When the (010) face of orthorhombic titanium cobalt phosphide (TiCoP) (Pnma, no. 62) (3.5 Å film) is calculated with DFT (r2SCAN), the computed energy band gap is 0.00 eV.
We ran BEEF-vdW on MgPt5Pd2 (I4/mmm) and found that its computed energy band gap is 0.00 eV.
We ran hybrid DFT (HSE06) on a film with its surfaces parallel to the (001) planes of intermetallic LaPd₄Sn₆ (about 10 Å thick (on the ordered crystal's own axes), with Ge for the outermost Sn) and found that its computed energy band gap is 0.00 eV.
When a tetragonal intermetallic WMo₂Cr(110) slab (P4/mmm, no. 123) (6.5 Å film) is calculated with MS-PBEl, the computed energy band gap is 0.00 eV.
We ran hybrid DFT (HSE06) on the (110) face of tetragonal cesium bromide (CsBr₂) (I4/mmm, no. 139) (10.3 Å film) and found that its computed energy band gap is 3.21 eV.
We ran DFT-PBEsol on a cubic intermetallic BaBi₃(111) slab (Pm3̄m, no. 221) (11.7 Å film) and found that its computed energy band gap is 0.00 eV.
When a film with its surfaces parallel to the (001) planes of magnesium hafnium nitride (MgHf₄N₅) (about 9 Å thick ({100} on the underlying cubic axes), with Ca for the outermost Mg) is calculated with hybrid DFT (HSE06), the computed energy band gap is 0.00 eV.
When a (110) film of IrNiCuAl (about 8 Å thick, with Ga for the outermost Al) is calculated with hybrid DFT (HSE06), the computed energy band gap is 0.00 eV.
We ran r²SCAN+D3(BJ) on Y2SiI2 (R-3m) and found that its computed energy band gap is 0.28 eV.
When tetragonal titanium iridium silicide (Ti₂IrSi₂) (P4/mbm, no. 127) is calculated with hybrid DFT (HSE06), the computed energy band gap is 0.00 eV.
We ran DFT-PBEsol on an orthorhombic intermetallic Mg₄La₂IrRh(010) slab (Amm2, no. 38) (4.1 Å film) and found that its computed energy band gap is 0.00 eV.
When triclinic ordered Zn₀.₃₇₅Cd₀.₆₂₅Te (P1, no. 1) is calculated with GW (G0W0 from r²SCAN), the computed energy band gap is 1.78 eV.
When an orthorhombic intermetallic Mn₅Co(100) slab (Cmmm, no. 65) (5.2 Å film) is calculated with DFT-PBEsol (remark: doubtful), the computed energy band gap is 0.00 eV.
We ran hybrid DFT (HSE06) on a tetragonal intermetallic LaY₄Al₅(101) slab (P4/mmm, no. 123) (10.6 Å film) and found that its computed energy band gap is 0.00 eV.
We ran HISS on the (112̄0) face of rhombohedral indium gold antimonide (InAu₂Sb) (R3̄m, no. 166) (4.2 Å film) and found that its computed energy band gap is 0.00 eV.
We ran hybrid DFT (HSE06) on Ga3AlP3As (Pmm2) and found that its computed energy band gap is 2.13 eV.
We ran hybrid DFT (HSE06) on a tetragonal intermetallic Nb₅Cu(110) slab (P4/mmm, no. 123) (4.7 Å film) and found that its computed energy band gap is 0.00 eV.
We ran r²SCAN+D3(BJ)-ATM on a tetragonal ordered Mg₀.₅Zn₀.₅O(100) slab (P4̄m2, no. 115) (11.3 Å film) and found that its computed energy band gap is 2.38 eV. Measurements on Mg0.5Zn0.5O (alloy, P63mc) find a band gap of 4.5 eV (film).
When a tetragonal intermetallic Pd₅Ag₄(100) slab (I4/mmm, no. 139) (16.8 Å film) is calculated with hybrid DFT (HSE06), the computed energy band gap is 0.00 eV.
When an orthorhombic intermetallic NbRhNi₂(001) slab (Pmmn, no. 59) (13.8 Å film) is calculated with hybrid DFT (HSE06), the computed energy band gap is 0.00 eV.
We ran HLE17 on a monoclinic IrSiTe(001) slab (P2₁/c, no. 14) (8.7 Å film) and found that its computed energy band gap is 0.00 eV.
When a hexagonal intermetallic IrRh₃Cu₃(0001) slab (P6₃/m, no. 176) (8.6 Å film) is calculated with optB88-vdW, the computed energy band gap is 0.00 eV.
When LiNbO3-type ZnGeO3 (R3c) is calculated with DFT (r2SCAN), the computed energy band gap is 2.38 eV.
We ran hybrid DFT (HSE06) on an orthorhombic intermetallic Ti₅WRu₆(001) slab (Immm, no. 71) (12.9 Å film) and found that its computed energy band gap is 0.00 eV.
When Y4Pt6ZnPdCd4 (Cm) is calculated with hybrid DFT (HSE06), the computed energy band gap is 0.00 eV.
When orthorhombic AsSbSr₃ (Pmmn, no. 59) is calculated with DFT (LDA), the computed energy band gap is 0.85 eV.
We ran DFT (r2SCAN) on the (110) surface of Ge2SnTe4 (C2/m) (15.5 Å film) and found that its computed energy band gap is 0.00 eV.
We ran hybrid DFT (HSE06) on the (100) surface of PtCu2Al (I-4m2) (3.7 Å film) and found that its computed energy band gap is 0.00 eV.
When orthorhombic ordered In₀.₂Ga₀.₈Sb (Imm2, no. 44) is calculated with hybrid DFT (HSE06), the computed energy band gap is 0.59 eV.
We ran hybrid DFT (HSE06) on the (101̄0) face of hexagonal calcium iridium aluminum silicide (Ca₃IrAl₃Si₂) (P6̄2m, no. 189) (11.8 Å film) and found that its computed energy band gap is 0.00 eV.
We ran LDA (VWN) on Cu3Ru3NbIr (P3m1) and found that its computed energy band gap is 0.00 eV.
When the (112̄0) face of hexagonal lithium silver carbide (LiAgC₂) (P6̄m2, no. 187) (3.8 Å film) is calculated with HISS, the computed energy band gap is 4.20 eV.